{"formula": "sodium perrhenate", "sg": "I4₁/a", "xc": "r2SCAN+rVV10", "volume [Å³/atom]": 13.3}
{"formula": "Se₃SnZr", "sg": "P2₁/m", "xc": "rev-vdW-DF2", "volume [Å³/atom]": 27.5}
{"formula": "I₄SbTl", "sg": "P2₁", "xc": "HSE06+D3", "volume [Å³/atom]": 40.3}
{"formula": "barium zinc oxysulfide", "sg": "Cmcm", "xc": "r²SCAN", "volume [Å³/atom]": 19.5, "measured": "volume = 19.47 Å³/atom (240 K, diffraction)"}
{"formula": "H₇IrLiNi", "sg": "R3m", "xc": "GGA-PBEsol", "volume [Å³/atom]": 7.1}
{"formula": "CaIn₆Sn", "sg": "Immm", "xc": "r²SCAN", "volume [Å³/atom]": 26.4}
{"formula": "bismuth phosphide", "sg": "P6₃mc", "xc": "r²SCAN", "volume [Å³/atom]": 28.2}
{"formula": "CsNbO₆W", "sg": "P2₁2₁2₁", "xc": "r²SCAN", "volume [Å³/atom]": 15.7}
{"formula": "FeGaTe₂", "sg": "C2/m", "xc": "r2SCAN+rVV10", "volume [Å³/atom]": 27.9}
{"formula": "K₂O₉Ta₂W", "sg": "P3m1", "xc": "r²SCAN", "volume [Å³/atom]": 13.1}
{"formula": "AlCl₄Rb", "sg": "I4₁/a", "xc": "r2SCAN+rVV10", "volume [Å³/atom]": 29.4}
{"formula": "SrCaInN", "sg": "Cmcm", "xc": "r2SCAN+rVV10", "volume [Å³/atom]": 24.0}
{"formula": "rubidium pyroselenite", "sg": "P1", "xc": "r²SCAN", "volume [Å³/atom]": 21.1}
{"formula": "BCdFO₂", "sg": "Cmc2₁", "xc": "r²SCAN", "volume [Å³/atom]": 13.3}
{"formula": "Sr4Nb3O9", "sg": "Immm", "xc": "r2SCAN+rVV10", "volume [Å³/atom]": 14.4}
{"formula": "zirconium monoarsenide", "sg": "P6₃/mmc", "xc": "r²SCAN", "volume [Å³/atom]": 20.5}